W2S3Se (P-6m2) was studied in PBE+D3(BJ), where its cell volume per atom equals 18.0 Å³ per atom.
Within GGA-PBE, trigonal Ti4Al2CN (P-3m1, No. 164) (-1.5% biaxial strain parallel to (0001)) is found to have a cell volume per atom of 13.3 Å³ per atom.
Experimentally, NiSi2 (Fm-3m) has a volume of 13.17 Å³/atom (diffraction). CaF2-type NiSi2 was studied in r²SCAN, where its cell volume per atom equals 13.0 Å³ per atom.
rhombohedral BaAg2Ga (R-3m, No. 166) (+1% biaxial strain parallel to (0001)) was studied in GGA-PBEsol, where its cell volume per atom equals 26.0 Å³ per atom.
orthorhombic Cs2Ni3P2I2 (Fmm2, No. 42) (P = 2 GPa) was studied in GGA-PBEsol, where its cell volume per atom equals 25.4 Å³ per atom.
Within PBE+D3(BJ), SnP2 (Pa-3) is found to have a cell volume per atom of 21.2 Å³ per atom.
Within r²SCAN, hexagonal Ca7La (P-6m2, No. 187) (-3% biaxial strain parallel to (0001)) is found to have a cell volume per atom of 40.4 Å³ per atom.
In experiments on Cu2O (Pn-3m), the volume is 12.97 Å³/atom (diffraction). Within MS2, cuprite (Cu2O) is found to have a cell volume per atom of 12.8 Å³ per atom.
In the lab, unstrained NiSi (Pnma) shows a volume of 12.09 Å³/atom (diffraction). Within PET-OMat-S (machine-learned potential), MnP-type NiSi (Pnma, No. 62) (-0.8% biaxial strain parallel to (001)) is found to have a cell volume per atom of 12.0 Å³ per atom.
orthorhombic ordered InP0.5As0.5 (Pca2_1, No. 29) was studied in PET-MAD-S 1.6 (machine-learned potential), where its cell volume per atom equals 24.9 Å³ per atom.
tetragonal YCoGe5 (P4/mmm, No. 123) was studied in PET-OMat-S (machine-learned potential), where its cell volume per atom equals 18.0 Å³ per atom.
When Li2AgSn (Fm-3m) is measured, the volume is 17.68 Å³/atom (diffraction). Within GGA-PBE, cubic Li2AgSn (Fm-3m, No. 225) is found to have a cell volume per atom of 17.5 Å³ per atom.
In experiments on TiAg (P4/mmm), the volume is 17.17 Å³/atom (diffraction). γ-CuTi-type TiAg was studied in TPSS, where its cell volume per atom equals 17.0 Å³ per atom.
Experimentally, Ga2S3 (Cc) has a volume of 21.34 Å³/atom (294 K, diffraction). monoclinic Ga2S3 was studied in PBE+D3(BJ), where its cell volume per atom equals 21.4 Å³ per atom.
Within GGA-PBE, rhombohedral SrSnS3 (R3m, No. 160) is found to have a cell volume per atom of 24.7 Å³ per atom.
orthorhombic CoNiSi2 (Pmc2_1, No. 26) (-2.4% biaxial strain parallel to (001)) was studied in GGA-PBEsol, where its cell volume per atom equals 11.3 Å³ per atom.
tetragonal ordered CoGe0.4Si0.6 (P4/mmm, No. 123) (+1.5% biaxial strain parallel to (001)) was studied in SevenNet-0 (machine-learned potential), where its cell volume per atom equals 11.6 Å³ per atom.
cubic perovskite CaHfO3 (Pm-3m, No. 221) was studied in r²SCAN (remark: doubtful), where its cell volume per atom equals 13.5 Å³ per atom.
Within GGA-PBEsol, Ba3HfTi2O9 (Amm2) is found to have a cell volume per atom of 13.3 Å³ per atom.
Within r²SCAN, trigonal RuCu9Al2 (P-3m1, No. 164) is found to have a cell volume per atom of 12.1 Å³ per atom.
orthorhombic Zn6B2C3O3 (Pmm2, No. 25) (P = 9 GPa) was studied in PET-OMat-S (machine-learned potential) (remark: doubtful: it relaxed to a cell whose proportions differ from the given one's by over 8%), where its cell volume per atom equals 10.0 Å³ per atom.
orthorhombic Cd3F2Br2Cl2 (Fmmm, No. 69) (under uniaxial strain of +1% in the [010] direction) was studied in PET-OMAD-S+D3(BJ) (machine-learned potential), where its cell volume per atom equals 27.5 Å³ per atom.
monoclinic ordered Zr0.6Hf0.4O2 (C2/m, No. 12) was studied in GGA-PBEsol, where its cell volume per atom equals 10.7 Å³ per atom.
tetragonal In4P2AsSb (P-4m2, No. 115) (+1.5% biaxial strain parallel to (001)) was studied in PW91, where its cell volume per atom equals 29.7 Å³ per atom.
In experiments on ZnS (R3m), the volume is 19.85 Å³/atom (15-layer polytype, diffraction). Within SevenNet-0 (machine-learned potential), 15R-ZnS (R3m, No. 160) is found to have a cell volume per atom of 20.3 Å³ per atom.
As measured, Nd2CuO4 (I4/mmm) has a volume of 13.45 Å³/atom (20 K, diffraction). Within MACE-MPA-0 (machine-learned potential), T′-Nd2CuO4 is found to have a cell volume per atom of 13.9 Å³ per atom.
Experimentally, Si3N4 (P63/m) has a volume of 10.39 Å³/atom (200 K, diffraction). β-Si3N4 (P6_3/m, No. 176) (starting from the P63 structure) was studied in DFT-LDA, where its cell volume per atom equals 10.2 Å³ per atom.
Co7Cu3 (Amm2) (-2% uniaxial strain along [010]) was studied in MEAM (force field), where its cell volume per atom equals 11.3 Å³ per atom.
monoclinic ordered NiSn0.75Si0.25 (Pm, No. 6) (-1.5% biaxial strain parallel to (010)) was studied in MACE-MPA-0 (machine-learned potential), where its cell volume per atom equals 15.6 Å³ per atom.
trigonal Hg2MgZnS4 (P3m1, No. 156) (ordered, space group P3m1, 40% unlike pairs) was studied in GGA-PBEsol, where its cell volume per atom equals 23.1 Å³ per atom.
Within GGA-PBE, monoclinic ordered Si1.5Ge1.5N4 (Pm, No. 6) (-0.5% biaxial strain parallel to (001)) is found to have a cell volume per atom of 11.5 Å³ per atom.
Experiment gives unstrained SiO2 (P3221) a volume of 12.56 Å³/atom (diffraction). Within GGA-PBE, α-quartz SiO2 (+1% biaxial strain parallel to (0001)) is found to have a cell volume per atom of 13.7 Å³ per atom.